Simulation summary

NiPdFeMn [P3m1] by PBEsol => volume 11.4 Å³ per atom
AuNiV2Sc2 [P4/mmm] by PBEsol => volume 15.8 Å³ per atom
GaAlIn2O6 [Cm], biaxially strained by -1.6% in the (001) plane by PET-OMAD-S (machine-learned potential) => volume 11.1 Å³ per atom
hexagonal close-packed Ir, biaxially strained by -3% in the (0001) plane by SevenNet-0 (machine-learned potential) => volume 14.2 Å³ per atom [experiment: unstrained Ir (Fm-3m): volume = 14.15 Å³/atom (diffraction)]
Ni12Eu2SiP6 [P-6] by PBE+U => volume 12.8 Å³ per atom
Sr2BaGe3O9 [P4/mmm], biaxially strained by +4.5% in the (110) plane by PET-OMAD-S (machine-learned potential) => volume 12.2 Å³ per atom
Mo2S3Se [P3m1], [1-100] axis strained uniaxially by -3% by rev-vdW-DF2 => volume 18.3 Å³ per atom
HfSrSb2S2 [P4mm] by PET-OMat-S (machine-learned potential) => volume 24.7 Å³ per atom
ZrSeTe [P63mc] by rev-vdW-DF2 => volume 28.0 Å³ per atom
B4N3P [P-43m] by PBEsol => volume 7.3 Å³ per atom
AlBP2 [P3m1] by PBEsol => volume 15.8 Å³ per atom
Ni2PtPdSi4 [Pm], [010] axis strained uniaxially by +4.5% by PBEsol => volume 13.5 Å³ per atom
InLiO [P4/mmm] by RPBE => volume 14.6 Å³ per atom
Bi2S3 [R-3m], +1.5% biaxial strain in the (0001) plane by optB88-vdW => volume 27.3 Å³ per atom [experiment: unstrained Bi2S3 (Pnma): volume = 25.11 Å³/atom (diffraction)]
AgLaOS [P3m1] by PBEsol => volume 21.4 Å³ per atom [experiment: AgLaOS (P4/nmm): volume = 18.74 Å³/atom (diffraction)]
MoTaSe3Te [P3m1] by PBE+D3(BJ) => volume 21.5 Å³ per atom
BiSe [P63/mmc] by PBE+D3(BJ) => volume 26.7 Å³ per atom [experiment: BiSe (Fm-3m): volume = 26.87 Å³/atom (diffraction)]
Rh3YC [Pm-3m], [111] axis strained uniaxially by +3% by PET-OMAD-S (machine-learned potential) => volume 14.1 Å³ per atom
ZrHfAl4C5 [R3m], biaxially strained by -1% in the (0001) plane by r2SCAN => volume 11.7 Å³ per atom
Mg2Li2CO [R3m], at 3 gigapascals by PBEsol => volume 10.9 Å³ per atom
ZnNi2Ti [Fm-3m] by vdW-DF-C09 => volume 12.2 Å³ per atom
Ti4AlN3 [P63/mmc], +0.8% biaxial strain in the (0001) plane by PBEsol => volume 11.2 Å³ per atom [experiment: unstrained Ti4AlN3 (P63/mmc): volume = 11.33 Å³/atom (diffraction)]
Hg2STe [P3m1] by Stillinger-Weber (force field) => volume 29.0 Å³ per atom
WSnS4 [Imma], biaxially strained by +1.5% in the (001) plane by r2SCAN => volume 23.4 Å³ per atom